compound; symmetry; system; theory; remark; result; measured
rhombohedral MgIn2SnO6; R3, rhombohedral; under uniaxial strain of -0.5% in the [1-100] direction; r²SCAN; -; "unit cell dimension a 5.365 angstrom; c lattice constant 14.32 angstrom; density 6.520 g cm⁻³; average nearest-neighbor distance 2.063 angstrom; minimum first-shell distance around O 2.040 angstrom; maximum first-shell bond length around oxygen 2.274 angstrom"; -
Ga2TeSe; R-3m; -; HSE; -; "C13 42.98 GPa; C33 86.49 GPa; C44 13.64 GPa; Voigt-Reuss-Hill Poisson ratio ν_VRH 0.359; speed of sound (longitudinal, polycrystalline) 3.622 km s⁻¹; polycrystalline shear wave velocity 1.699 km s⁻¹"; -
trigonal HfTe2; P-3m1, trigonal; -; PET-OMAD-S (machine-learned potential); -; "C44 16.13 GPa; highest Γ-point phonon frequency of the simulation cell 184.3 cm^-1; Voigt-Reuss-Hill Poisson ratio ν_VRH 0.202; speed of sound (longitudinal, polycrystalline) 2.561 km s⁻¹; polycrystalline shear wave velocity 1.566 km s⁻¹; Debye temperature derived from elastic moduli 167.6 K"; -
tetragonal TiSnO4; I-4m2, tetragonal; -; PET-OMAD-S (machine-learned potential); -; excess enthalpy over a mechanical mixture of I41/amd TiO2 and I41/amd SnO2 56.28 meV per atom; -
NaTlS; P3m1; -; PBEsol+D3(BJ); -; "hole conductivity effective mass (directional harmonic mean) 0.657 m₀; arithmetic mean of the Voigt and Reuss shear moduli 11.12 GPa; Hill-averaged Young's modulus 29.22 GPa; C11 42.74 GPa; C12 16.72 GPa"; -
CaAgZnSi2; I-4m2; -; GGA-PBEsol; -; "D(E) averaged from about 0.2 eV below to about 0.2 eV above EF 0.203 states/eV per atom; arithmetic mean of the Voigt and Reuss shear moduli 49.25 GPa; Hill-averaged Young's modulus 123.7 GPa; C11 147.9 GPa; C12 37.02 GPa; C13 55.96 GPa"; -
orthorhombic NbZr2CN2; Imm2, orthorhombic; -; HSE; -; D(E) averaged from about 0.2 eV below to about 0.2 eV above EF 0.261 states/eV per atom; -
tetragonal TaAs; I4_1md, tetragonal; under uniaxial strain of +1.5% in the [001] direction; SevenNet-0+D3(BJ) (machine-learned potential); -; lowest ω_opt(Γ) (< 0 if imaginary) 84.23 cm^-1; -
orthorhombic Ti2TaAl3; Cmmm, orthorhombic; -; r2SCAN+SOC; -; computed bandgap 0.00 eV; -
TiV2Ru; F-43m; -; AM05; without LO-TO splitting; maximum zone-center phonon frequency (no LO-TO splitting) 297 cm^-1; -
monoclinic PtPdSe4; P2_1/c, monoclinic; +1.5% isotropic strain within the (001) plane; M06-2X; -; computed bandgap 3.31 eV; -
HfAu; P4/nmm; on the lattice of TaAu; MACE-MPA-0 (machine-learned potential); -; lowest ω_opt(Γ) (< 0 if imaginary) 61.40 cm^-1; -
MgHfZnGa; Pmmm; -; HSE; without LO-TO splitting; maximum zone-center phonon frequency (no LO-TO splitting) 296 cm^-1; -
KBaGaO3; C2/m; -; r²SCAN; -; ΔEf -2.11 eV atom⁻¹; -
trigonal Tl6AsPO8; P3, trigonal; -; GGA-PBEsol; -; volume per atom 20.3 A^3/atom; -
monoclinic ZrW2S5Se; Cm, monoclinic; under 4.5 GPa pressure; r2SCAN+rVV10; -; "maximum first-shell bond length around zirconium 2.636 angstrom; relative change in volume ΔV/V0 -8.272 %"; -
cubic V4FeW3; Im-3m, cubic; +1.8% [110]/[001] shear strain; r2SCAN+rVV10; -; D(E) averaged from about 0.2 eV below to about 0.2 eV above EF 0.471 states/eV per atom; -
YHfZn4; P4/mmm; on the lattice of YHfCu4; HSE; -; computed bandgap 0.00 eV; -
trigonal ordered In0.5Ga0.5S0.25Te0.75; P3m1, trigonal; -; HSE06+D3(BJ); -; computed bandgap 0.94 eV; -
orthorhombic CsKZnSiTe4; I222, orthorhombic; -; PET-OMat-S+D3(BJ) (machine-learned potential); -; ΔEf -0.59 eV atom⁻¹; -
TaVMoIr; F-43m; -; DFT-LDA; -; ΔEf -0.32 eV atom⁻¹; -
rhombohedral ordered In0.125Ga0.5Al0.375N; R3m, rhombohedral; -; GGA-PBEsol; without LO-TO splitting; maximum zone-center phonon frequency (no LO-TO splitting) 800 cm^-1; -
hexagonal ZrN; P6_3/mmc, hexagonal; -; DFT-LDA; -; ΔEf -2.16 eV atom⁻¹; ZrN (Fm-3m): formation enthalpy -87 kcal/mol (298 K)
hexagonal BaCdOSe; P6_3mc, hexagonal; -; DFT-LDA; without LO-TO splitting; maximum zone-center phonon frequency (no LO-TO splitting) 519 cm^-1; -
trigonal Sc2H2IBr3; P3m1, trigonal; -; DFT-LDA; -; CBM effective mass 1.26 m₀; -
monoclinic Tl2PbI3Cl; Cm, monoclinic; -; r²SCAN; -; ΔEf -0.96 eV atom⁻¹; -
tetragonal Ru3CuAl4; P4/mmm, tetragonal; -; r²SCAN; -; ΔEf -0.67 eV atom⁻¹; -
rhombohedral CoPdNi2; R3m, rhombohedral; -; GGA-PBEsol; without LO-TO splitting; maximum zone-center phonon frequency (no LO-TO splitting) 307 cm^-1; -
tetragonal GeSi2; I4_1/amd, tetragonal; +2.4% biaxial strain parallel to (001), zero out-of-plane strain; HSEsol; -; computed minimum direct energy gap 0.796 eV; -
rhombohedral ordered Mo1.5W1.5Pt; R32, rhombohedral; -; OFR2; -; volume per atom 15.4 A^3/atom; -
orthorhombic NbNi2; Cmcm, orthorhombic; +1.6% isotropic strain within the (001) plane; HSE; -; volume per atom 13.1 A^3/atom; -
tetragonal Cu2ZnSnS4; I-42m, tetragonal; under uniaxial strain of +3% in the [100] direction; r²SCAN; -; "lowest ω_opt(Γ) (< 0 if imaginary) 73.00 cm^-1; lattice thermal conductivity at 300 K, averaged over x, y and z 9.217 W/(m K); 300 K lattice thermal conductivity (LTC) transverse to the c axis 9.704 W/(m K); lattice thermal conductivity in the c direction at 300 K 8.243 W/(m K); directionally averaged lattice thermal conductivity at 300 K without isotope scattering 9.324 W/(m K)"; unstrained Cu2ZnSnS4 (I-42m): thermal conductivity 3 W/(m K) (300 K, measured total conductivity of a poor electrical conductor)